Simulation summary

Q: What does HSE06 give for SiO₂ (silica) (Ama2)?
A: The theoretical width of the largest electronic gap close to EF is 7.471 eV and the theoretical energy gap between occupied and unoccupied states is 7.471 eV.
Measurements on SiO2 (amorphous, fused silica) find a band gap of 9.0 eV (298 K).

Task: estimate the HSE06 result for a Cl-for-S substitution (Cl_S) (site 1 of 3) in a sheet of Zr₂S₃Se (on 1 of 18 sublattice sites).
Answer: theoretical width of the largest electronic gap close to EF 1.649 eV and theoretical energy gap between occupied and unoccupied states 0.000 eV

Q: What does GW (G0W0 from r²SCAN) give for a Ga-for-Al substitution (Ga_Al) (site 2 of 2) in BaAl₄O₇ (Pmn2₁) (6.25% Ga doping)?
A: The theoretical width of the largest electronic gap close to EF is 6.881 eV and the theoretical energy gap between occupied and unoccupied states is 6.881 eV.

Task: estimate the GW (G0W0 from r²SCAN) result for an As-for-N substitution (As_N) (2-fold site) in CaN₆ (Fddd) (on 1 of 36 sublattice sites).
Answer: theoretical width of the largest electronic gap close to EF 4.892 eV and theoretical energy gap between occupied and unoccupied states 4.892 eV

Q: What does PBEsol give for a Se-for-Nb substitution (Se_Nb) in rhombohedral perovskite potassium niobate (on 1 of 9 sublattice sites)?
A: The theoretical width of the largest electronic gap close to EF is 1.858 eV and the theoretical energy gap between occupied and unoccupied states is 0.328 eV.

Q: What does r2SCAN give for GaAl₃PAs₃ (Amm2)?
A: The theoretical width of the largest electronic gap close to EF is 1.612 eV and the theoretical energy gap between occupied and unoccupied states is 1.612 eV.

Q: What does HSE06 give for Cd₃HgZnS₅ (P1)?
A: The theoretical width of the largest electronic gap close to EF is 1.792 eV and the theoretical energy gap between occupied and unoccupied states is 1.792 eV.

Q: What does rMGGAC give for a neutral I vacancy (5-fold site) in Rb2PdI6 (I4/m) (36-atom cell)?
A: The theoretical width of the largest electronic gap close to EF is 0.472 eV and the theoretical energy gap between occupied and unoccupied states is 0.472 eV.

Q: What does LAK give for a Pt-for-Rh substitution (Pt_Rh) in KRhO₂ (R3̄m) (on 1 of 7 sublattice sites)?
A: The theoretical width of the largest electronic gap close to EF is 1.288 eV and the theoretical energy gap between occupied and unoccupied states is 0.000 eV.

Task: estimate the r2SCAN result for a Ta-for-Nb substitution (Ta_Nb) in CsNbCl₆ (cesium hexachloroniobate(V)) (R3̄m) (on 1 of 4 sublattice sites).
Answer: theoretical width of the largest electronic gap close to EF 2.416 eV and theoretical energy gap between occupied and unoccupied states 2.416 eV

Task: estimate the GW (G0W0 from HSE06) result for a neutral S antisite on the Se site (S_Se) (site 3 of 3) in ZrPtSSe₃ (Pm) (periodic cell with 24 atoms).
Answer: theoretical width of the largest electronic gap close to EF 1.209 eV and theoretical energy gap between occupied and unoccupied states 1.209 eV

Q: What does MS2 give for ZrGeO4 (I41/a)?
A: The theoretical width of the largest electronic gap close to EF is 4.404 eV and the theoretical energy gap between occupied and unoccupied states is 4.404 eV.

Q: What does HSE06 give for a neutral S-on-Se antisite (site 3 of 4) in SnGe2SSe2 (P1) (36-atom cell) (remark: doubtful: the k-points may have missed a band edge, or a crossing of bands)?
A: The theoretical width of the largest electronic gap close to EF is 0.215 eV and the theoretical energy gap between occupied and unoccupied states is 0.215 eV.

Q: What does HSE06 give for a Ga-for-Sn substitution (Ga_Sn) in chalcopyrite cadmium tin phosphide (I4̄2d) (on 1 of 10 sublattice sites)?
A: The theoretical width of the largest electronic gap close to EF is 1.201 eV and the theoretical energy gap between occupied and unoccupied states is 0.000 eV.
Experimentally, undoped CdSnP2 (chalcopyrite, I-42d) has a band gap of 1.17 eV (direct, lowest interband transition A).

Q: What does HSE06 give for the neutral O vacancy (V_O) (next to 1 Co and 1 Ge) in Ba₂CoGe₂O₇ (P4̄2₁m) (periodic cell with 24 atoms)?
A: The theoretical width of the largest electronic gap close to EF is 3.801 eV, the theoretical energy gap between occupied and unoccupied states is 3.801 eV, the total spin moment per cell is 6 μ_B and the maximum spin magnetic moment on a single atom is 2.616 μ_B.

Q: What does PBEsol give for Y substituting for Sc in CaScCuS3 (Cmcm) (1 in 6)?
A: The theoretical width of the largest electronic gap close to EF is 0.829 eV and the theoretical energy gap between occupied and unoccupied states is 0.829 eV.

Q: What does HSE06 give for Pb₇SSe₄Te₂ (I4mm)?
A: The theoretical width of the largest electronic gap close to EF is 0.684 eV and the theoretical energy gap between occupied and unoccupied states is 0.684 eV.

Q: What does HSE06 give for Li₃ScB₂O₆ (P2₁/c)?
A: The theoretical width of the largest electronic gap close to EF is 6.710 eV and the theoretical energy gap between occupied and unoccupied states is 6.710 eV.

Task: estimate the DSH result for AuGaSe₂ (Cc).
Answer: theoretical width of the largest electronic gap close to EF 1.960 eV and theoretical energy gap between occupied and unoccupied states 1.960 eV

Q: What does HSE06 give for Sn substituting for In (site 3 of 3) in InAlSb2 (Pm) (1 in 12)?
A: The theoretical width of the largest electronic gap close to EF is 0.924 eV and the theoretical energy gap between occupied and unoccupied states is 0.000 eV.

Task: estimate the HSE06 result for the neutral O vacancy (V_O) in CdO (cadmium oxide) (Pm3̄n) (periodic cell with 24 atoms).
Answer: theoretical width of the largest electronic gap close to EF 1.970 eV and theoretical energy gap between occupied and unoccupied states 1.970 eV
In the lab, undoped CdO (Fm-3m) shows an optical gap of 2.5 eV (direct).

Task: estimate the r²SCAN+D3(BJ) result for In₇GaTe₂Se₆ (Pm).
Answer: theoretical width of the largest electronic gap close to EF 0.604 eV and theoretical energy gap between occupied and unoccupied states 0.604 eV

Q: What does PBEsol give for Zn₈S₄Se₃Te (P3m1)?
A: The theoretical width of the largest electronic gap close to EF is 0.212 eV and the theoretical energy gap between occupied and unoccupied states is 0.212 eV.

Task: estimate the r2SCAN result for the neutral O vacancy (V_O) (site 2 of 4) in Sc₂TaNbO₈ (C2) (periodic cell with 24 atoms).
Answer: theoretical width of the largest electronic gap close to EF 2.824 eV and theoretical energy gap between occupied and unoccupied states 0.753 eV

Task: estimate the HSE06 result for InGa7AsP7 (Pm) (far pair).
Answer: theoretical width of the largest electronic gap close to EF 2.045 eV and theoretical energy gap between occupied and unoccupied states 2.045 eV

Q: What does GW (G0W0 from HSE06) give for a Ti-for-La substitution (Ti_La) in LiLa₂FeO₆ (R3̄) (on 1 of 8 sublattice sites) (remark: not the ground state; doubtful)?
A: The theoretical width of the largest electronic gap close to EF is 2.253 eV and the theoretical energy gap between occupied and unoccupied states is 2.253 eV.

Q: What does HISS give for a Te-for-Se substitution (Te_Se) (site 1 of 3) in a sheet of Hf₂SSe₃ (on 1 of 18 sublattice sites)?
A: The theoretical width of the largest electronic gap close to EF is 1.658 eV and the theoretical energy gap between occupied and unoccupied states is 1.658 eV.

Q: What does r2SCAN give for a Na-for-Cs substitution (Na_Cs) in CsK₂Au₃Sb₂ (R3̄m) (on 1 of 4 sublattice sites)?
A: The theoretical width of the largest electronic gap close to EF is 1.224 eV and the theoretical energy gap between occupied and unoccupied states is 1.224 eV.

Task: estimate the HSE06+D3(BJ) result for neutral interstitial Te (Teᵢ) in Mo₂S₃Te (P2/m) (periodic cell with 24 atoms) (remark: doubtful: the cell, or its vacuum, may be too small for this result).
Answer: theoretical width of the largest electronic gap close to EF 0.255 eV and theoretical energy gap between occupied and unoccupied states 0.255 eV

Q: What does HSE06 give for In₃Al₅P₈ (R3m)?
A: The theoretical width of the largest electronic gap close to EF is 1.921 eV and the theoretical energy gap between occupied and unoccupied states is 1.921 eV.

Task: estimate the CAM-B3LYP result for BaSrZnWO₆ (F4̄3m).
Answer: theoretical width of the largest electronic gap close to EF 7.603 eV and theoretical energy gap between occupied and unoccupied states 7.603 eV
When BaSrZnWO6 (Fm-3m) is measured, the band gap is 3.5 eV (powder, 295 K, diffuse reflectance).

Q: What does PBEsol give for a Bi-for-Se substitution (Bi_Se) in CuAl₂AsSe₂ (I4̄m2) (on 1 of 10 sublattice sites)?
A: The theoretical width of the largest electronic gap close to EF is 0.261 eV and the theoretical energy gap between occupied and unoccupied states is 0.000 eV.